Simulation summary

Compound & Space group & Theory & Calculated VBM–CBM gap [eV] & expt. \\
\hline
monoclinic Bi$_2$S$_3$ (bismuth sulfide) & C2/m & an optimally tuned hybrid with spin-orbit coupling & 1.24 & Bi2S3 (Pnma): band gap = 1.28 eV \\
Föppl-structure lithium peroxide & - & HSE06 & 4.45 & optical gap = 3.0 eV (powder, 295 K, UV/Vis diffuse reflectance) \\
orthorhombic Be$_4$Sr$_2$BaSi$_4$B$_4$O$_{21}$ & Pmn2$_1$ & G0W0 with spin-orbit coupling & 9.47 & - \\
rhombohedral SnIn$_3$Pt$_4$Ti$_4$Li$_3$ & R3m & HSE06 & 1.34 & - \\
rhombohedral Ga$_2$In$_2$ZnAs$_4$Te & R3m & HSE06 & 0.50 & - \\
cubic RuSn$_3$BeF$_4$ & P$\bar{4}$3m & r2SCAN+rVV10 & 0.96 & - \\
Ag6Sn9GeP12 & I-4 & r2SCANh & 0.96 & - \\
cubic Th$_2$Rh$_2$O$_7$ & Fd$\bar{3}$m & HSE06 & 2.78 & - \\